Calculated properties

Q: What does DFT-PBE give for InB2P3 (#146)?
A: The calculated maximum gap around the Fermi energy is 0.493 eV and the calculated gap between the highest occupied and lowest unoccupied levels is 0.493 eV.

Task: estimate the WC result for a substitutional Te impurity at the P site in AlP (#44) (biaxial ε∥ = +0.8% on (110), doping level 1/16) (remark: doubtful).
Answer: net spin magnetic moment per cell 0.040 μ_B and max. atomic spin moment ms 0.001 μ_B

Task: estimate the DFT (r2SCAN) result for a neutral Sr-site vacancy (7-fold site) in Sr2SnS4 (#40) (28-site supercell, all Δμ = 0 relative to the elemental phases).
Answer: energy of formation 6.63 eV

Q: What does DFT-PBE give for AlAs?
A: The enthalpy of formation is -0.49 eV/atom.
As measured, it has a formation enthalpy of -27 kcal/mol.

Q: What does HSE06@PBE give for the Li2GeO3 (1 1 0) surface (#36) (4.8 Å thick film)?
A: The calculated bandgap energy is 5.12 eV.
When bulk Li2GeO3 (Cmc21) is measured, the optical gap is 6.0 eV.

Task: estimate the DFT-PBEsol result for a neutral Al-on-Pt antisite in Mo6PtAl (#200) (periodic cell with 32 atoms).
Answer: DOS within ~0.4 eV of EF 0.673 states/eV per atom

Task: estimate the DFT (r2SCAN) result for a (100)-oriented slab of MnO2 (thickness ≈ 9 Å, Se substituted for the outermost O).
Answer: WF 5.54 eV

Task: estimate the HSE06@PBE result for MgZnTe2 (R3m).
Answer: calculated bandgap energy 2.13 eV

Task: estimate the PBE+D3(BJ) result for a sheet of LiBiCl4 (C2/m) (1 layer).
Answer: energy of cleavage 0.18 J/m^2

Q: What does SCAN give for a neutral B-site vacancy in AlB2-type NbB2 (Nb-rich limit, 24-atom supercell) (remark: doubtful: it includes the strain energy of another functional's geometry)?
A: The energy of formation is -0.74 eV.

Task: estimate the DFT (r2SCAN) result for Na2InAgH4O4 (I-42m).
Answer: hole effective mass (harmonic mean over directions) 0.264 m₀

Q: What does rVV10 give for an atomically thin sheet of TaSTe (#160) (N = 4 layers)?
A: The DOS within ~0.2 eV of EF is 0.956 states/eV per atom.

Task: estimate the PET-OMat-S (machine-learned potential) result for the Mo2CoS4 (1 0 0) surface (#12) (5.5 Å thick film).
Answer: γ_surf 2.29 J/m^2

Task: estimate the DFT-PBE result for the (001) surface of WMo2 (Fmmm) (13.3 Å film) (remark: doubtful: it includes the strain energy of another functional's geometry).
Answer: γ_surf 2.83 J/m^2

Task: estimate the WC result for AlGaF6 (R-3) (remark: doubtful: it includes the strain energy of another functional's geometry).
Answer: energy of mixing ΔE_mix (reference states: GaF3 and AlF3, both in space group R-3c) 5.413 meV per atom

Task: estimate the DFT (LDA) result for Re2C (#194).
Answer: DOS within ~0.4 eV of EF 0.265 states/eV per atom

Task: estimate the PBEsol+D3 result for an atomically thin sheet of MgSn5O6 (#25) (1 monolayer).
Answer: calculated bandgap energy 2.72 eV

Q: What does MACE-MPA-0+D3(BJ) (machine-learned potential) give for In2Ga6TeSe7 (#156)?
A: The incompressibility is 31 GPa.

Task: estimate the DFT (r2SCAN) result for the (010) surface of TiPdSi2 (Pmn21) (17.2 Å film).
Answer: WF 4.65 eV

Task: estimate the PBE+D3(BJ) result for Pt4TeSSe6 (#6).
Answer: mean atomic volume 20.0 Å³/atom

Q: What does r2SCAN+rVV10 give for the KAlF4 (1 0 0) surface (#119) (14.6 Å thick film)?
A: The valence band maximum below the vacuum level is 9.42 eV.

Task: estimate the DFT (r2SCAN) result for Sn2Si4C3Ge3 (Cm).
Answer: enthalpy of formation 0.38 eV/atom

Task: estimate the HSE06@PBE result for Na2ZnS2 (Ibam).
Answer: calculated maximum gap around the Fermi energy 3.414 eV and calculated gap between the highest occupied and lowest unoccupied levels 3.414 eV

Task: estimate the PET-MAD-S 1.6 (machine-learned potential) result for AuCuSn2 (#44).
Answer: mean atomic volume 20.9 Å³/atom